First-principles data

CoP4Rh3S4 [R3] by PET-OMat-S (machine-learned potential) -> bulk modulus B 155 GPa
Ag3TlZrS4 [P-43m], -1% biaxial strain in the (001) plane by DFT (r2SCAN) -> electron effective mass m* 0.66 m0
NbS3Sr [Pm-3m] by DFT (PBEsol) -> heat of formation -1.40 eV atom⁻¹
Fe2GaSi [P4/mmm] by DFT (PBEsol) -> lowest optical-branch frequency at the BZ center (negative for an imaginary mode) 180.3 cm^-1
CoCuMo [P21/m] by DFT (PBEsol) (remark: without LO-TO splitting) -> top zone-centre optical mode 277 cm^-1
CoNb6Pt [Pm-3] by PET-OMat-S (machine-learned potential) -> VRH shear modulus G 88.91 GPa, VRH Young's modulus 230.6 GPa, second-order elastic constant C11 380.9 GPa, second-order elastic constant C12 93.45 GPa, second-order elastic constant C44 63.80 GPa, ν_H 0.297
As2CsMg3PZn [Pmm2], biaxial ε_∥ = -1.5%, (010) plane by GW (G0W0 from r2SCAN) -> calculated E_g^dir 1.825 eV, median optical transition energy 5.035 eV
B3Cr5 [I4/mcm], biaxial ε_∥ = +0.75%, (001) plane by HISS -> atomic volume 8.8 Å^3/atom [measured: unstrained B3Cr5 (I4/mcm): volume = 9.18 Å³/atom (diffraction)]
Co3GaTi2 [R-3m] by DFT (r2SCAN) -> atomic volume 12.6 Å^3/atom
Cd2Mg2Se5Sn [I4mm] by DFT (PBEsol) -> atomic volume 22.5 Å^3/atom
C8H10P2 [P21/c] by r2SCAN+D3(BJ) (remark: doubtful) -> electron effective mass m* 1.79 m0
MnMoSe4 [C2/m] by rev-vdW-DF2 -> calculated band gap 0.00 eV
Cu3NiPt2 [P3m1] by SevenNet-l3i5 (machine-learned potential) (remark: without LO-TO splitting) -> top zone-centre optical mode 260 cm^-1
Al4Hf2Y [I4/mmm], biaxial ε_∥ = +0.8%, (001) plane by DFT (r2SCAN) -> strain energy 1.605 meV atom⁻¹, avg. in-plane stress (+ = tension) 1.645 GPa
AlPdSr [P-62m], in the SrPdIn lattice by DFT (r2SCAN) -> DOS within ~0.2 eV of E_F 0.564 states/eV per atom
Ti3Sn [Pm-3m], +1.2% biaxial strain in the (110) plane by r2SCAN+SOC -> DOS within ~0.2 eV of E_F 1.237 states/eV per atom, avg. Fermi velocity v_F 1.826 10⁵ m/s, strain energy 3.994 meV atom⁻¹, avg. in-plane stress (+ = tension) 2.941 GPa
CuLaO3 [Ama2] by DFT (PBEsol) -> atomic volume 13.6 Å^3/atom [measured: CuLaO3 (P4/mmm): volume = 11.59 Å³/atom (diffraction)]
STe3Zn4 [R3m] by hybrid DFT (HSE06) (remark: doubtful: it includes the strain energy of another functional's geometry) -> heat of formation -0.64 eV atom⁻¹
MnPtTe [R3m] by DFT (PBEsol) -> magnetic moment 0.00 Bohr magnetons per atom
Mn2Se4Sn [I-42m] by MVS -> electron effective mass m* 0.59 m0
AgCuGaInSe4 [I-4], biaxial ε_∥ = +2%, (100) plane by DFT (r2SCAN) -> strain energy 3.515 meV atom⁻¹, avg. in-plane stress (+ = tension) 1.153 GPa
Li8Ge [I4/mmm] by DFT (PBEsol) -> atomic volume 17.6 Å^3/atom
Ti2InAl [P4/mmm], -0.8% biaxial strain in the (100) plane by MACE-MPA-0 (machine-learned potential) -> strain energy 1.572 meV atom⁻¹, avg. in-plane stress (+ = tension) -1.813 GPa
Ag2As2BaMgO8 [P-3] by hybrid DFT (HSE06) (remark: doubtful) -> hole effective mass (harmonic mean over directions) 1.780 m0
C7H6N4Te [P-1] by HSE06+D3 -> calculated band gap 2.48 eV
Ag2Se [Pn-3m] by rSCAN -> atomic volume 30.0 Å^3/atom [measured: Ag2Se (P212121): volume = 19.86 Å³/atom (290 K, diffraction)]
D019 WIr3 [P63/mmc] by MS2 -> DOS within ~0.2 eV of E_F 0.527 states/eV per atom
MnPd4 [P-1] by DFT (LDA) -> DOS within ~0.4 eV of E_F 1.124 states/eV per atom, largest on-site spin moment 3.811 μB
Bi2Ge2S5 [P-3m1], biaxial ε_∥ = +1.2%, (0001) plane by r2SCANh -> E_onset (α = 10 μm⁻¹) 1.816 eV, reflectance at 589 nm 48.31 %, optical constant n at 589 nm 5.401, 589 nm extinction coefficient 0.905, optical constant n at 193 nm 0.776, 193 nm extinction coefficient 2.021
F2H4K3Rb3 [C2] by DFT (PBEsol) -> bulk modulus B 17 GPa
AlNiRu6 [P4/mmm] by r2SCAN+rVV10 -> atomic volume 13.1 Å^3/atom
AlGaZn8 [C2/m], biaxial ε_∥ = -1%, (001) plane by hybrid DFT (HSE06) (remark: doubtful: it relaxed to a cell whose proportions differ from the given one's by over 8%) -> atomic volume 15.4 Å^3/atom